Simulation summary

| compound | symmetry | system | theory | remark | result | measured |
|---|---|---|---|---|---|---|
| CdHg$_6$SeTe$_6$ | Imm2 | Tl on the Hg site (Tl$_{Hg}$) (site 1 of 3), sublattice concentration 1/12 | N12 | - | calculated HOMO-LUMO energy gap ΔE$_{HL}$ 0.000 eV | - |
| tetradymite-type Sb$_2$SeTe$_2$ | - | - | M06 | - | calculated largest energy gap near the Fermi level 1.203 eV; calculated HOMO-LUMO energy gap ΔE$_{HL}$ 1.203 eV | band gap = 0.34 eV (296 K, optical transmission) |
| TiRh2Si | I4/mmm | (100) surface, 7.8 Å film | HSE12s+SOC | - | calculated energy gap 0.00 eV | - |
| Bi5S8 | F-43m | neutral S vacancy (4-fold site), 26-atom cell | DFT (LDA) | - | DOS within ~0.4 eV of E$_F$ 0.025 states/eV per atom | - |
| ordered RuGe$_{0.2}$Si$_{0.8}$ | P4/mmm | (110) surface plane, 8.3 Å slab | N12 | - | calculated energy gap 0.00 eV | - |
| TaNb2WS8 | P-6m2 | Se substituting for S (site 3 of 4), 1 in 32 | MACE-MPA-0 (machine-learned potential) | doubtful: it includes the strain energy of another functional's geometry | energy of substitution 0.37 eV | - |
| Rh5In6 | Immm | Pb substituting for In (12-fold site), 16.7% Pb | SCAN | - | DOS within ~0.4 eV of E$_F$ 0.446 states/eV per atom | - |
| Ta3ReSe8 | #44 | neutral Se vacancy (V(Se)) (site 1 of 4), 24-atom supercell, elemental reference states | PET-OMat-S (machine-learned potential) | doubtful: it includes the strain energy of another functional's geometry | formation energy 2.81 eV | - |
| Ge$_5$Si | R32 | - | DFT (PBEsol) | - | calculated HOMO-LUMO energy gap ΔE$_{HL}$ 0.000 eV | - |
| cubic boron arsenide | - | - | DFT (r2SCAN) | - | lattice parameter a 4.787 Å | a = 4.777 Å |
| ScHfN$_2$ | P6$_3$/mmc | - | HISS | - | DOS within ~0.4 eV of E$_F$ 0.225 states/eV per atom | - |
| K$_5$AuCl$_4$ | C2/m | Sr on the K site (Sr$_{K}$) (next to 6 Cl), sublattice concentration 1/25 | r2SCAN+D3(BJ) | doubtful | net spin magnetic moment per cell 0.497 Bohr magnetons; max. atomic spin moment m$_s$ 0.018 Bohr magnetons | - |
| Sr2Cu3NiAs4 | P-4m2 | neutral As vacancy (site 2 of 3), 30-atom cell | DFT (r2SCAN) | - | DOS within ~0.4 eV of E$_F$ 0.471 states/eV per atom | - |
| Y$_3$NiIn$_5$ | P-62m | (10-10) surface plane, 19.1 Å slab | HSEsol | - | calculated energy gap 0.00 eV | - |
| ordered Ba$_3$Hf$_{1.5}$Zr$_{0.5}$O$_7$ | Amm2 | - | DFT (r2SCAN) | - | m$_e$* 0.55 m_e | - |
| P$_4$N$_6$O | Pnnm | - | hybrid DFT (HSE06) | - | calculated lowest direct bandgap 6.360 eV | - |
| ZrTi$_6$N$_7$ | I4/mmm | C on the N site (C$_{N}$) (site 1 of 4), 7.14% C-doped | r2SCAN+SOC | - | DOS within ~0.4 eV of E$_F$ 0.401 states/eV per atom | - |
| Sc5SeS5 | P-1 | Hf substituting for Sc (site 2 of 3), 1 in 15 | r2SCAN+SOC | doubtful: it includes the strain energy of another functional's geometry | energy of substitution 1.49 eV | - |
| Nb$_7$Mo$_5$ | Cmmm | - | hybrid DFT (HSE06) | - | DOS within ~0.4 eV of E$_F$ 0.713 states/eV per atom | - |
| V$_3$AgS$_6$ | R-3 | - | PBEsol+DMFT | - | maximum long-time d-shell magnetic moment in the paramagnetic phase 0.412 Bohr magnetons; maximum equal-time d-shell moment 1.866 Bohr magnetons; ratio of the quasiparticle effective mass to the band mass 1.418 | - |
| DySBr | Pmmn | free-standing 2D crystal, 1 layer thick | rVV10 | - | max. atomic spin moment m$_s$ 4.842 Bohr magnetons | - |
| Ba4Ta2O9 | P63/m | P substituting for O (4-fold site), 1 in 18 | hybrid DFT (HSE06) | - | calculated largest energy gap near the Fermi level 2.018 eV; calculated HOMO-LUMO energy gap ΔE$_{HL}$ 1.420 eV; net spin magnetic moment per cell 1 Bohr magnetons | - |
| Sn2PtSe6 | C2/m | Cl substituting for Se (next to 1 Pt and 2 Sn), 1 in 18 | hybrid DFT (HSE06) | doubtful: it includes the strain energy of another functional's geometry | energy of substitution 0.24 eV | - |
| TiGeO$_4$ | P2/c | Sb on the Ti site (Sb$_{Ti}$), sublattice concentration 1/4 | SCAN+rVV10 | doubtful | net spin magnetic moment per cell 0.522 Bohr magnetons; max. atomic spin moment m$_s$ 0.173 Bohr magnetons | - |
| Ta$_2$S$_3$ | - | (110) slab, thickness of about 11 Å, with substitution of the outermost Ta by V | DFT (PBEsol) | - | ionization energy 3.53 eV | - |
| YGaN$_2$ | P3m1 | - | TM | - | formation energy per atom -0.85 eV/atom | - |
| AgCu | P4/mmm | (110) surface plane, 8.2 Å slab | DFT (PBEsol) | - | electron work function 4.55 eV | - |
| BaAuO$_2$ | R-3m | (11-20) surface plane, 10.4 Å slab | DFT (PBEsol) | - | surface energy per unit area 0.39 J/m^2 | - |
| magnesium orthosilicate (Mg$_2$SiO$_4$) | Fd-3m | Pd on the Si site (Pd$_{Si}$), sublattice concentration 1/8 | DFT (r2SCAN) | - | lattice parameter a 8.133 Å; doped-site bond distance d$_{avg}$, averaged over the 4 nearest neighbours 1.974 Å; volumetric strain based on volume per atom 2.671 % | - |
| BaSn$_2$Te$_3$ | C2/c | - | TM | doubtful | directional harmonic mean hole mass ⟨1/m$_h$*⟩⁻¹ 0.325 m_e | - |
| ordered NbWS$_{2.5}$Se$_{1.5}$ | P1 | P on the Se site (P$_{Se}$) (site 1 of 3), sublattice concentration 1/6 | hybrid DFT (HSE06) | - | DOS within ~0.4 eV of E$_F$ 0.382 states/eV per atom | - |
| stishovite (silicon dioxide) | - | C on the Si site (C$_{Si}$), sublattice concentration 1/16 | DFT (PBEsol) | - | energy of substitution 8.64 eV | - |